[DFT-r2SCAN] orthorhombic CdAsP in I2₁2₁2₁, #24: electronic permittivity by r2SCAN = 11.10
[DFT-r2SCAN] CoBe2 in Fd-3m: largest atomic moment = 1.62 μB, magnetisation = 0.70 T, size of the spin polarisation at Fermi level = 60 %, lead of parallel spins over the best other order = 11 meV per magnetic atom
[DFT-r2SCAN] cubic TiV₂O₇ in Pa-3, #205: electronic permittivity = 4.86, lowest optical vibration at Γ = 67 cm⁻¹, highest vibration at Γ, with the longitudinal shift = 1049 cm⁻¹, mean frequency of the polar vibrations = 135 cm⁻¹
[r²SCAN+rVV10] monoclinic Ni₂CoSe₄ in Cm, #8: plasma frequency along a = 3.03 eV, plasma frequency along b = 3.26 eV, plasma frequency along c = 2.75 eV, highest plasma frequency of any direction = 3.26 eV
[DFT-r2SCAN] MnP-type PdGe in Pnma, (111) surface: work function = 4.66 eV
[DFT-PBEsol] hexagonal Ni₃InGa₂(20-21) in P6/mmm, #191, NSP calculation: surface energy = 1.61 J/m²
[DFT-r2SCAN] monoclinic LaNi₂Si₂ in C2/c, #15: calculated band gap = 0.00 eV
[DFT-HSE06] trigonal Mn₄Ta₂O₉ in P-3c1, #165: calculated band gap = 4.05 eV [experimental value: band gap 3.5 eV (powder, UV-vis diffuse reflectance)]